- NaSH in Pbcm: SevenNet-l3i5 (machine-learned potential) ΔEf -0.68 eV/atom; vs measured: NaSH (R-3m): formation enthalpy -238.9 kJ/mol (298.15 K)
- SnZnS2, ultrathin sheet: r2SCAN meta-GGA (remark: doubtful) CBM depth below vacuum 4.23 eV
- BaSrTi2O6 in Fm-3m, uniaxial strain ∥ [111]: -1.5%: CHGNet 0.3.0 (machine-learned potential) strain-induced change in total energy 2.007 meV per atom, uniaxial stress (tension positive) -3.345 GPa
- Ag4CuAl5 in P-6m2, -0.75% uniaxial strain along [0001]: EAM (force field) (remark: doubtful: it relaxed to a cell whose proportions differ from the given one's by over 8%) volume 16.3 Å^3/atom
- Sr2NbRuO6 in P4/mbm: DFT-LDA volume 12.1 Å^3/atom
- Si2GeN4 in P21/m, +2.4% biaxial strain in the (100) plane, other dimensions held: GFN1-xTB (tight binding) effective mass of electrons 0.88 m_e
- rhombohedral perovskite KNbO3: DFT (PBE) static εr 27.6; vs measured: KNbO3 (perovskite, Amm2): static permittivity 700 (298 K)
- InAl3N4 in P3m1, at 15 GPa: GW (G0W0@PBE) computed lowest direct band-gap energy E_dir 2.816 eV
- ScBi2SbTe6 in R3m: PET-MAD-S 1.6+D3(BJ) (machine-learned potential) bulk elastic modulus 31 GPa
- ZrTi3O8 in C222, -1.2% (100) biaxial strain: DFT (PBEsol) volume 11.9 Å^3/atom
- Li2TaNbO6 in C2, uniaxial strain ∥ [010]: +0.5%: WC volume 12.0 Å^3/atom
- SnCdS2, ultrathin sheet, in the unit cell of SnCdSe2: DFT (PBE) effective mass of electrons 0.40 m_e
- α-NiS in P6_3/mmc: DFT (PBEsol) volume 12.7 Å^3/atom; vs measured: volume 13.71 Å³/atom (300 K, diffraction)
- Sr2TiZrO6 in P4/mmm: DFT (PBEsol) (remark: doubtful) hole effective mass (harmonic mean over directions) 1.261 m_e
- SnSi3O8 in Fmm2: DFT (PBE) effective mass of electrons 0.87 m_e
- tetragonal BaFe2As2, +3% (001) biaxial strain: DFT (PBE) DOS within ~0.2 eV of EF 0.513 states/eV per atom
- MnFeBr4, sheet, +2% uniaxial strain in its plane, at right angles to a shortest lattice vector: RPBE density of states at the Fermi level 0.841 states/eV per atom, spin polarisation in the vicinity of the Fermi level -100 %, largest local spin magnetic moment μ_spin 4.361 μB
- La3FeAl2O9 in P4/mmm, +2.4% (001) biaxial strain: DFT (PBEsol) relative change in the (001) interplanar spacing -1.645 %
- Cd4Se3Te in P3m1, -2.4% (0001) biaxial strain: PET-OMAD-S (machine-learned potential) strain-induced change in total energy 8.543 meV per atom, mean biaxial stress (tension positive) -1.924 GPa
- trigonal Te in P3121, +0.75% shear strain between [1-100] and [11-20]: PET-MAD-S 1.6+D3(BJ) (machine-learned potential) lowest zone-center optical phonon frequency (negative if imaginary) 85.82 cm-1
- Nb2AsP in Imm2: PET-OMAD-S (machine-learned potential) bulk elastic modulus 167 GPa
- Ta3Ge in Pm-3m: DFT (PBEsol) ΔEf -0.11 eV/atom
- Sc3SbSe3Te3 in Pm: PBE+rVV10L effective mass of electrons 0.83 m_e
- GeS, sheet, +0.8% uniaxial strain in its plane, at right angles to a shortest lattice vector: HSE06@PBE CBM depth below vacuum 3.01 eV